Calculated properties

Compound; Space group; Method; Mean atomic volume [Å3/atom]; observed
TaCo4Ga3; Pmmn; DFT-r2SCAN; 12.3; -
Ti₇Ga₄B₈; P6̄m2; DFT-r2SCAN; 11.7; -
MgGeO₃; R3c; r2SCAN+rVV10; 9.4; MgGeO3 (C2/c): volume 10.88 Å³/atom (293 K, diffraction)
HgNbS₂; P6₃/mmc; r2SCAN+rVV10; 20.9; -
RhZnAl₂; P6₃/mmc; DFT-r2SCAN; 15.1; -
hexagonal La2O2S; P-3m1; DFT-r2SCAN; 19.8; volume 19.70 Å³/atom (diffraction)
ZnAl2GeAs4; I-42m; r2SCAN+rVV10; 22.5; -
Nd8Y4Mg4O20BrCl3; P1; r2SCAN+rVV10; 14.8; -
Tl₃YF₆; P2₁/c; DFT-r2SCAN; 20.4; -
Zr₃InC; Pm3̄m; DFT-r2SCAN; 19.1; -
RbGa₃; I4̄m2; r2SCAN+rVV10; 24.2; -
BaTmCuS3; Pnma; DFT-r2SCAN; 23.5; -
Zr3Ta6PbSnC7; P3m1; DFT-r2SCAN; 14.1; -
RhGe; Pnma; DFT-r2SCAN; 15.1; volume 15.01 Å³/atom (diffraction)
Tb₄Zr₂N₅; P3̄m1; DFT-r2SCAN; 15.3; -
SrAlSnN₃; Pmc2₁; DFT-HSE06; 14.8; -
Hg₃Sb₄Te₄F₂₈; P1̄; r2SCAN+rVV10; 16.2; -
Ta₂W₁₅In₂Sb; Amm2; DFT-r2SCAN; 17.7; -
Sc5ZrC4; C2/m; DFT-r2SCAN; 15.7; -
La₂SbN; P4/nmm; DFT-r2SCAN; 27.2; -
Cu4Ga3AlTe8; P-4; r2SCAN+rVV10; 27.0; -
half-Heusler ScAuSn; -; r2SCANh; 22.4; volume 22.04 Å³/atom (diffraction)
CoHf₂Te₂; C2/m; r2SCAN+rVV10; 24.6; -
Ni₃SnGe₂; Immm; DFT-r2SCAN; 14.8; -